Simulation summary

Q: What does r2SCAN+rVV10 give for RbCrCl3 (C2/m)?
A: The E_f is -1.8 eV atom⁻¹.

Task: estimate the optB86b-vdW result for CaSeO2 (P-1).
Answer: E_f -2.0 eV atom⁻¹

Task: estimate the GGA-PBEsol result for SrNi2GeSi (I4mm).
Answer: E_f -0.6 eV atom⁻¹

Q: What does r²SCAN give for Li2CuAs (P63/mmc)?
A: The E_f is -0.6 eV atom⁻¹.

Q: What does r2SCAN+rVV10 give for Ac2Ni2I (P-6m2)?
A: The E_f is -0.7 eV atom⁻¹.

Q: What does r²SCAN give for sodium hexafluoroyttrate (Pna21)?
A: The E_f is -3.5 eV atom⁻¹.

Q: What does r2SCAN+D4 give for Lu2CCl2 (R-3m)?
A: The E_f is -1.9 eV atom⁻¹.

Q: What does r²SCAN give for NaTa(BO3)2 (P-31c)?
A: The E_f is -2.7 eV atom⁻¹.

Q: What does r²SCAN give for Pd3CuH4 (Pm-3m)?
A: The E_f is 0.0 eV atom⁻¹.

Q: What does r²SCAN give for WP (P63/mmc)?
A: The E_f is -0.3 eV atom⁻¹.

Task: estimate the r²SCAN result for PtCuBe4 (R3m).
Answer: E_f -0.3 eV atom⁻¹

Q: What does r²SCAN give for Gd2UO6 (Immm)?
A: The E_f is -3.7 eV atom⁻¹.

Q: What does r²SCAN give for RbKGe2I6 (R3)?
A: The E_f is -0.9 eV atom⁻¹.

Q: What does r²SCAN give for Zr2TcRhSb2 (P-4m2)?
A: The E_f is -0.7 eV atom⁻¹.

Task: estimate the GGA-PBEsol result for BaZnSb8 (P4/nmm).
Answer: E_f -0.2 eV atom⁻¹

Q: What does r²SCAN give for barium aluminum niobate (R-3m)?
A: The E_f is -3.2 eV atom⁻¹.

Task: estimate the r²SCAN result for LiAgCl2 (Pmn21).
Answer: E_f -1.3 eV atom⁻¹

Task: estimate the r2SCAN+rVV10 result for palladium monotelluride (R-3m).
Answer: E_f -0.3 eV atom⁻¹
Measurements on PdTe (P63/mmc) find a formation enthalpy of -39 kJ/mol (298 K).

Task: estimate the r2SCAN+rVV10 result for Cs2Te2S (P21).
Answer: E_f -1.0 eV atom⁻¹

Q: What does r2SCAN+rVV10 give for RbAuCl2 (I-42m)?
A: The E_f is -1.3 eV atom⁻¹.

Q: What does HSE06+D3 give for mercuric bromide (P42/nmc)?
A: The E_f is -0.5 eV atom⁻¹.
Measurements on HgBr2 (Cmc21) find a formation enthalpy of -169 kJ/mol (at 298 K).

Task: estimate the r²SCAN result for NaTi2N3 (Cmcm).
Answer: E_f -1.4 eV atom⁻¹

Q: What does vdW-DF3-opt2 give for SrCa3Br4F4 (P4mm)?
A: The E_f is -3.2 eV atom⁻¹.

Q: What does r2SCAN+rVV10 give for KCrMoS4 (Pm)?
A: The E_f is -1.0 eV atom⁻¹.